M'-yttrium orthotantalate [#13] by DFT (PBE) -> a 5.139 angstrom, b 5.526 angstrom, lattice constant c 5.327 angstrom, density ρ 7.376 g/cm3, mean nearest-neighbour distance 1.983 angstrom, β angle of the conventional unit cell 96.41 degrees [lab value: a = 5.109, c = 5.296 Å (powder, synchrotron X-ray diffraction, on the paper's own axes); YTaO4 (M' monoclinic, P2/c): density 7.55 g/cm³ (lightly doped phosphor)]
NiMn2Zn [#123] by DFT (PBEsol) -> polycrystalline P-wave velocity 5.412 km/s, transverse wave speed cT in a polycrystalline solid 2.826 km/s, Debye temperature from elastic constants 408.0 K
HgS (mercury(II) sulfide) [#152] by DFT (PBE) -> formation energy -0.4 eV per atom [lab value: formation enthalpy -58.2 kJ/mol (α (cinnabar), 298 K)]
Os [P63/mmc], +3% biaxial strain in the (11-20) plane by SevenNet-l3i5 (machine-learned potential) -> wavenumber of the lowest-lying optical phonon at the Brillouin zone centre (negative if imaginary) 101.6 cm-1
ZrReS4 [#187] by r2SCAN+rVV10 -> magnetization M 0.0 μB/atom
Sr2HfZrO6 [#38] by DFT-LDA -> electron effective mass 0.65 m_0
RhCo5Al6 [P4/mmm] by DFT (PBEsol) -> a 2.854 angstrom, lattice constant c 17.06 angstrom, density ρ 6.684 g/cm3, mean nearest-neighbour distance 2.459 angstrom
Cd3PAs [#67] by DFT (PBEsol) -> a 8.617 angstrom, b 8.998 angstrom, lattice constant c 6.272 angstrom, density ρ 6.052 g/cm3, mean nearest-neighbour distance 2.673 angstrom